{"compound": "tetragonal AuLuTe2", "space_group": "P-42_1m", "method": "HSE06", "computed band gap [eV]": 0.9}
{"compound": "monoclinic Mn2CaF6", "space_group": "C2/c", "method": "HSE06", "computed band gap [eV]": 5.8}
{"compound": "tetragonal ordered Na0.4Li0.6BO2", "space_group": "I-4", "method": "HSE06", "computed band gap [eV]": 9.1}
{"compound": "monoclinic SiPNCl6", "space_group": "C2/m", "method": "HSE06", "computed band gap [eV]": 4.5}
{"compound": "MnV2O6", "space_group": "C2", "method": "HSE06", "computed band gap [eV]": 3.2, "observed": "MnV2O6 (C2/m): band gap 1.31 eV (powder, diffuse reflectance)"}
{"compound": "orthorhombic TaCsS3", "space_group": "Pnma", "method": "HSE06", "computed band gap [eV]": 1.9}
{"compound": "trigonal HfMgF6", "space_group": "P312", "method": "PBE0", "computed band gap [eV]": 10.8}
{"compound": "monoclinic RuNi3Na2O8", "space_group": "C2/m", "method": "r2SCAN+U", "computed band gap [eV]": 0.2}
{"compound": "trigonal AlAgS2", "space_group": "P3m1", "method": "HSE06", "computed band gap [eV]": 2.9, "observed": "AlAgS2 (chalcopyrite, I-42d): band gap 3.13 eV"}
{"compound": "orthorhombic AlGaCdTe4", "space_group": "C222_1", "method": "r2SCAN+rVV10", "computed band gap [eV]": 1.2}
{"compound": "hexagonal RuCsO3", "space_group": "P6_3/mmc", "method": "HSE06", "computed band gap [eV]": 2.7}
{"compound": "rhombohedral InTl2CsF6", "space_group": "R3", "method": "PBE0", "computed band gap [eV]": 6.1}